Simulation summary

BeMg3Se2Te2 (Pmm2, no. 25)
functional: r²SCAN0
computed energy band gap: 3.8 eV

LuAsSb (P4/nmm, no. 129), at the lattice parameters of CeAsSb
functional: PBEsol
average distance from each atom to its closest neighbor: 2.867 angstrom
mean Lu-site bond distance (CN = 9): 3.137 angstrom

VSn3Se8 (P-3m1, no. 164), under biaxial strain of -2.25% in the (0001) plane
functional: rev-vdW-DF2
out-of-plane strain normal to (0001): 2.492 %

Hg2Zn2Se3Te (C2, no. 5), at the lattice parameters of Cd2Zn2Se3Te
functional: r2SCAN
orientationally averaged effective hole mass (harmonic average): 0.110 m_e

PbB2S4 (I422, no. 97), at the lattice parameters of PbB2Se4
functional: TASK
orientationally averaged effective hole mass (harmonic average): 0.620 m_e

RhGa (P213, no. 198)
functional: r2SCAN
formation enthalpy: -0.7 eV atom⁻¹
experimental value: RhGa (Pm-3m): formation enthalpy -146 kJ/mol (give or take 0.024, by direct synthesis calorimetry)

Mg5Zr4 (I4/mmm, no. 139), under biaxial strain of -1% in the (110) plane
functional: r2SCAN
out-of-plane strain normal to (110): 1.019 %

Rh2CoAl2 (I4/mmm, no. 139)
functional: optB86b-vdW
total magnetic moment per atom: 0.5 μB per atom

C18H10Cl2N2O4 (P21/c), at 3 GPa
functional: r²SCAN+D3(BJ)
lowest ω_opt(Γ) (< 0 if imaginary): 52.50 cm⁻¹

C7H7NO2S4 (P21/c)
functional: r²SCAN+rVV10
remark: doubtful
average electron effective mass: 3.54 m_e

Sr3PbTi2O9 (P-3m1)
functional: SCAN
formation enthalpy: -3.0 eV atom⁻¹

SrB2PtO6 (R-3, no. 148)
functional: LDA
orientationally averaged effective hole mass (harmonic average): 2.090 m_e

Zn6SSe2Te3 (Amm2, no. 38)
functional: PBEsol
incompressibility: 58 GPa

Ca2IrNi3P4 (P-4m2, no. 115), at 16 GPa
functional: PBEsol
mean atomic volume: 13 Å³ per atom

Sr2Ti2Sb2OF2 (I4/mmm), +1% biaxial strain in the (001) plane
functional: optB88-vdW
computed energy band gap: 0.0 eV

cubic GeTiO3
functional: rev-vdW-DF2+U
remark: doubtful
orientationally averaged effective hole mass (harmonic average): 1.496 m_e

Ti2Cr2AlC3 MAX phase
functional: PBEsol
lattice constant a: 2.933 angstrom
lattice parameter c: 22.54 angstrom
calculated density: 5.196 g/cm^3
average distance from each atom to its closest neighbor: 2.100 angstrom

MnRhNiAl (Pmmm, no. 47)
functional: r2SCAN
total magnetic moment per atom: 1.2 μB per atom

SrMn2O8 (P-3m1, no. 164)
functional: DD-RSH-CAM
computed min. direct gap: 4.871 eV

Zn2V2Se3S3 (Pm)
functional: LAK
total magnetic moment per atom: 0.2 μB per atom

HgBeS2 (R3m)
functional: PBEsol+D3(BJ)
average electron effective mass: 0.14 m_e

PbHgSe2 (R-3m, no. 166)
functional: HSE06
remark: doubtful: it includes the strain energy of another functional's geometry
formation enthalpy: -0.3 eV atom⁻¹

C20H20S2 (P-1, no. 2), at 0.5 GPa
functional: rVV10
remark: doubtful: it relaxed to a cell whose proportions differ from the given one's by over 8%
computed min. direct gap: 2.516 eV

RhSn2 (Fm-3m)
functional: LDA
formation enthalpy: -0.4 eV atom⁻¹